First-principles data

- HfSeTe (space group P2/m): PBE+D3(BJ) (remark: without LO-TO splitting) maximum zone-center phonon frequency (no LO-TO splitting) 204 cm-1
- monoclinic NiSbTe4 (space group P2/m), +0.8% (010) biaxial strain: GGA-PBEsol density of states within about 0.2 eV of the Fermi energy 0.595 states/eV per atom
- rhombohedral yttrium orthoaluminate (space group R32), uniaxial [1-100] strain of +2.4%: r²SCAN strain energy 4.548 meV per atom, uniaxial tensile stress (negative in compression) 5.270 GPa
- SiGe (space group P3m1): GFN1-xTB (tight binding) bulk modulus K 78 GPa
- BaCu3Ru4O12 (space group Im-3): LDA+U calculated band-gap energy 0.0 eV
- trigonal ScGaAlN3 (space group P3m1): GGA-PBEsol volume per atom 10 Å³ per atom
- orthorhombic Pt4PbBi2Sb (space group Pmm2): GGA-PBE unit-cell edge length a 4.365 Å, b 5.567 Å, lattice parameter c 7.573 Å, theoretical density 13.78 g cm⁻³, average nearest-neighbor distance ⟨dNN⟩ 2.812 Å, shortest center-to-vertex distance in the Pb coordination polyhedron 2.916 Å
- YCo4B (space group P6/mmm), spins ferromagnetic: GGA-PBE unit-cell edge length a 5.013 Å, lattice parameter c 6.829 Å, theoretical density 7.496 g cm⁻³, average nearest-neighbor distance ⟨dNN⟩ 2.254 Å; vs measured: YCo4B (CeCo4B type, P6/mmm): a = 5.02 Å (298 K)
- rhombohedral SnSi3 (space group R3): PET-OMAD-S (machine-learned potential) formation energy 0.1 eV/atom
- cubic VTiSi (space group F-43m): GGA-PBEsol theoretical density 4.044 g cm⁻³, average nearest-neighbor distance ⟨dNN⟩ 2.567 Å, unit-cell edge length a 5.929 Å, average distance from the Ti site to its 8 nearest neighbors 2.567 Å
- CsTiBr3 (space group P63/mmc), +3% biaxial strain in the (0001) plane: GGA-PBEsol volume per atom 31 Å³ per atom; vs measured: unstrained CsTiBr3 (P63/mmc): volume = 32.27 Å³/atom (diffraction)
- rhombohedral InSbTe3 (space group R3m): LDA (remark: doubtful) density of states within about 0.2 eV of the Fermi energy 0.203 states/eV per atom